## CsEr2O12TaW2 [C2/c, no. 15]
PBE0 results
volume: 21 Å³ per atom

## H3Li2Pd [C2/m, no. 12]
r2SCAN results
volume: 9 Å³ per atom

## HfLaO6Ta [P312, no. 149]
r2SCANh results
volume: 14 Å³ per atom

## Ti3NbC2N2 [P4/mmm]
r2SCAN results
volume: 10 Å³ per atom

## Ti6ReN4 [I4/mmm]
PBEsol results
volume: 11 Å³ per atom

## CuGaO2 [I-4m2, no. 119]
r2SCAN+U results
volume: 14 Å³ per atom
measured: CuGaO2 (R-3m): volume 11.32 Å³/atom (diffraction)

## ZnPt2O5 [Cc]
HSE06 results
volume: 11 Å³ per atom

## Al2TeSe2 [Cmc21]
optB88-vdW results
volume: 26 Å³ per atom

## HfLa2MnO6 [P21/c, no. 14]
r2SCAN+U results
volume: 14 Å³ per atom

## AsLaNiO6 [P6322, no. 182]
r2SCAN results
volume: 12 Å³ per atom

## AlGdNb2O6 [C2/m, no. 12]
r2SCAN results
volume: 12 Å³ per atom

## Ti3P-type Nb3Si [P42/n, no. 86]
r2SCAN results
volume: 17 Å³ per atom
measured: volume 16.95 Å³/atom (diffraction)

## KN12Si6TaW2 [P-62m, no. 189]
r2SCAN results
volume: 12 Å³ per atom

## NaAlS2 [Pbca]
r2SCAN+rVV10 results
volume: 22 Å³ per atom

## Dy5F7S4 [I4/mmm, no. 139]
r2SCAN+rVV10 results
volume: 14 Å³ per atom

## Dy2ScAlO6 [P21/c]
r2SCAN+rVV10 results
volume: 11 Å³ per atom

## Cs2FeO4 [Pnma]
r2SCAN results
volume: 21 Å³ per atom

## NaCaB4C4 [I422]
r2SCAN results
volume: 11 Å³ per atom

## AcLaSb2 [R-3m, no. 166]
r2SCAN results
volume: 37 Å³ per atom

## Br4Cl2LuSc [C2/m, no. 12]
r2SCAN+rVV10 results
volume: 30 Å³ per atom

## KNbS2 [P21/m, no. 11]
r2SCAN+rVV10 results
volume: 20 Å³ per atom
measured: KNbS2 (P63/mmc): volume 19.65 Å³/atom (diffraction)

## AlCuGe2N4 [Pc, no. 7]
r2SCAN+rVV10 results
volume: 11 Å³ per atom

## Ga7InSe11 [P1, no. 1]
r2SCAN+rVV10 results
volume: 26 Å³ per atom

## OSSrZn [R3m, no. 160]
rev-vdW-DF2 results
volume: 19 Å³ per atom